[optB88-vdW] NaP3O8 in C2/m, ε = -3% along [001], all other strain components zero: calculated minimum direct band gap = 4.941 eV
[LDA] monoclinic Ga2Se3, -1% [001] uniaxial strain: calculated minimum direct band gap = 0.982 eV; vs experimental value: unstrained Ga2Se3 (β, Cc): band gap 1.98 eV (300 K, electrical)
[PBE0] AuTlI4 in C2/m: calculated minimum direct band gap = 1.829 eV
[HSE06] Al8As7Sb in R3: calculated minimum direct band gap = 0.723 eV, median energy of optical transitions = 3.899 eV
[LDA] C10H6Te2 in P-1: calculated minimum direct band gap = 2.093 eV
[B3LYP] chalcopyrite CuAlTe2: calculated minimum direct band gap = 2.514 eV; vs experimental value: band gap 2.06 eV (approximate)
[DD-RSH-CAM] CSe2 in R-3c: calculated minimum direct band gap = 4.056 eV
[LDA] In4AlP2As3 in R3m: calculated minimum direct band gap = 0.269 eV
[SCAN0] ZrSeS in P-4m2: calculated minimum direct band gap = 1.594 eV
[GW (G₀W₀@LDA)] InAl3P4 in Amm2, +2% biaxial (100) strain at constant perpendicular cell length: calculated minimum direct band gap = 2.147 eV
[HSE06@PBE] MgZn3O4 in Pm, ε = +1.5% along [001], all other strain components zero: calculated minimum direct band gap = 3.062 eV; vs experimental value: Mg0.25Zn0.75O (alloy, wurtzite, P63mc): band gap 3.8 eV (film, 300 K, optical absorption)
[HSE06] CdBe4S2Se3 in Imm2: calculated minimum direct band gap = 3.156 eV
[PBE0] MgHg5S6 in R32, using the MgHg5Se6 cell parameters (remark: doubtful): calculated minimum direct band gap = 1.283 eV
[HSE06] Cs2NaCoC6N6 in Fm-3m, +3.6% (001) biaxial strain: calculated minimum direct band gap = 6.754 eV, energy relative to the unstrained structure = 7.074 meV per atom, average in-plane stress (σxx + σyy)/2 (tensile > 0) = 1.401 GPa
[HSE06] chalcopyrite CuAlS2 in I-42d, -2% biaxial strain in the (110) plane: calculated minimum direct band gap = 3.001 eV, median energy of optical transitions = 7.902 eV; vs experimental value: unstrained CuAlS2 (chalcopyrite, I-42d): band gap 3.5 eV
[HSE06+D3] C6H12N2PdS4 in P-1, -1% (100) biaxial strain: calculated minimum direct band gap = 3.554 eV, energy relative to the unstrained structure = 0.142 meV per atom, average in-plane stress (σxx + σyy)/2 (tensile > 0) = -0.128 GPa
[HSE06] Ga2Sb2Te5Se in P1, using the Ga2Al2Te5Se cell parameters: calculated minimum direct band gap = 1.144 eV
[WC] Cs3TaSe3Te in Cmc21, on the lattice of Rb3TaSe3Te: calculated minimum direct band gap = 2.045 eV
[HSE06] MgGeTeO6 in P312: calculated minimum direct band gap = 4.968 eV, G_VRH = 77.92 GPa, Hill-averaged Young's modulus = 196.8 GPa, C11 = 336.5 GPa, C12 = 137.3 GPa, C13 = 56.46 GPa
[HSE06] Cd3Hg2ZnTe6 in Cm, -3% biaxial strain in the (001) plane: calculated minimum direct band gap = 0.941 eV
[B1WC] K2MgGeS4 in I-42m: calculated minimum direct band gap = 4.144 eV
[LDA] NaScTe2 in R-3m: calculated minimum direct band gap = 1.077 eV
[TASK] Ga2SeTe2 in Imm2, +1.5% uniaxial strain along [100]: calculated minimum direct band gap = 2.110 eV; vs experimental value: unstrained Ga2SeTe2 (defect zincblende with ordered vacancy planes, F-43m): band gap 1.22 eV (optical transmission and reflectance)
[HSE06] TlAlPo2 in I4/mcm: calculated minimum direct band gap = 0.705 eV, median energy of optical transitions = 3.697 eV